Calculated properties

When a neutral In vacancy (next to 1 Ga and 3 Se) in In2Ga2S3Se in P3m1 (32-atom cell) is calculated with PBE+D3(BJ) (remark: doubtful: the moment doesn't fit the electron count, so bands are partly filled on this k-mesh), the theoretical gap between filled and empty levels is 0.000 eV.

We ran mBJ on HgKSb in P6<sub>3</sub>/mmc, No. 194 and found that its theoretical gap between filled and empty levels is 0.000 eV.

When C<sub>2</sub>GeSi in P-4m2, No. 115 is calculated with GFN1-xTB (tight binding), the shear modulus (Hill average) is 123.7 GPa, the Young's modulus (Hill average) is 303.2 GPa, the energy of mixing from SiC and GeC in the F-43m structure is -76.67 meV/atom, the Poisson's ratio (Hill average) is 0.226, the longitudinal speed of sound in a polycrystal is 8.910 km/s and the transverse speed of sound in a polycrystal is 5.302 km/s.

We ran optB88-vdW on a sheet of NbSnS3Se in Cm (1 layer) and found that its density of states within about 0.2 eV of the Fermi level is 0.205 states/eV per atom.

When a two-dimensional crystal of MoSeTe in P-3m1, No. 164 (number of layers: 1) is calculated with LDA, the cleavage energy is 0.2 J/m2.

We ran PBEsol on the (001) surface of rock-salt PbTe in Fm-3m (6.4 Å film) and found that its mean distance to the nearest neighbour is 2.993 Å, its distance between the film's outermost nuclei is 3.332 Å and its shortest distance between two atoms is 2.993 Å.

We ran r²SCAN on the (010) surface of NaLi2Sc3N3Cl3 in Cm (5.0 Å film) and found that its surface energy is 1.0 J/m2.

When P incorporated on the As sublattice (PAs) in AsLiSe<sub>2</sub> in C2/m, No. 12 (1 out of 8) is calculated with PBE, the theoretical widest gap near the Fermi level is 0.412 eV and the theoretical gap between filled and empty levels is 0.412 eV. In the lab, undoped AsLiSe2 (Cc) shows a band gap of 1.06 eV (powder).

We ran PBE on the LaO<sub>8</sub>TaTi<sub>2</sub> (1 0 0) surface in I-4m2, No. 119 (film thickness 3.5 Å) and found that its ionization potential is 6.9 eV.

When the InN<sub>3</sub>Sc<sub>2</sub> (1 1 0) surface in I4/mmm, No. 139 (film thickness 6.7 Å) is calculated with vdW-DF-cx, the ionization potential is 4.1 eV.

We ran MACE-MPA-0+D3(BJ) (machine-learned potential) on In substituting for Sn in TiSnO4 in I-4m2 (1 in 5) and found that its substitution energy is 1.5 eV.

We ran r²SCAN on CoIn<sub>2</sub>Li<sub>3</sub>O<sub>6</sub> in C2/m, No. 12 (remark: doubtful) and found that its hole mass (harmonic mean over directions) is 5.090 m_e.